Computed values

As measured, YN (Fm-3m) has a = 4.88 Å (X-ray diffraction). When rocksalt YN in Fm3̄m is calculated with r2SCAN+rVV10, the lattice constant a is 4.885 angstrom.

When ZnTa2O6 in P42/mnm is calculated with r2SCAN+D3, the formation enthalpy is -2.8 eV/atom.

When full-Heusler Pd₂HfGa is calculated with HSE06+D3, the lattice constant a is 6.290 angstrom.

In the lab, SmScO3 (Pnma) shows a band gap of 5.55 eV (film, ellipsometry). When perovskite SmScO₃ is calculated with r2SCANh (remark: 4f levels left out), the calculated direct band gap is 5.95 eV.

When Be4Si2O7(OH)2 in Cmc21 is calculated with DFT-HSE06, the calculated direct band gap is 7.89 eV.

Experiment gives ZrCoSb (F-43m) a = 6.068 Å (half-Heusler). We ran HSE06+D3 on half-Heusler ZrCoSb and found that its lattice constant a is 5.942 angstrom.

Experiment gives RbC8 (Fddd) a Debye temperature of 361.9 K (calorimetric, low-temperature calorimetry). When rubidium-intercalated graphite (RbC₈) is calculated with r2SCAN0, the characteristic Debye temperature Θ is 764 K.

In the lab, Y2Ti2O7 (Fd-3m) shows a bulk modulus of 204 GPa (high-pressure X-ray diffraction). When pyrochlore Y2Ti2O7 in Fd-3m is calculated with revPBE, the bulk modulus B0 is 176 GPa.

When V₅Ge₃ in I4/mcm is calculated with HSE06+D3 (remark: in its own antiferromagnetic order), the total magnetic moment per atom is 0.0 Bohr magnetons per atom.

In the lab, Be3Al2Si6O18 (P6/mcc) shows a shear modulus of 79.2 GPa (beryl, single crystal, 298 K), a Poisson's ratio of 0.309 (beryl, single crystal, 298 K, sample of density 2.698 g/cm3, Hill average from single-crystal elastic constants, ultrasonic pulse), a C11 of 308.5 GPa (hexagonal, single crystal, 298 K), a C12 of 128.9 GPa (hexagonal, single crystal, 298 K) and a C13 of 118.5 GPa (hexagonal, single crystal, 298 K). We ran BLYP on Be₃Al₂Si₆O₁₈ in P6/mcc and found that its modulus of elasticity in shear (isotropic) is 73.2 GPa, its isotropic modulus of elasticity E is 191 GPa, its aggregate Poisson's ratio is 0.307, its second-order elastic constant C11 is 282 GPa, its second-order elastic constant C12 is 116 GPa and its second-order elastic constant C13 is 107 GPa.

We ran DFT-PBEsol on R-phase BiFeO₃ and found that its formation enthalpy is -1.3 eV/atom.

When calcite-type FeBO₃ (lattice parameters and atomic positions from r2SCAN+U) is calculated with mTASK, the calculated band gap is 3.0 eV.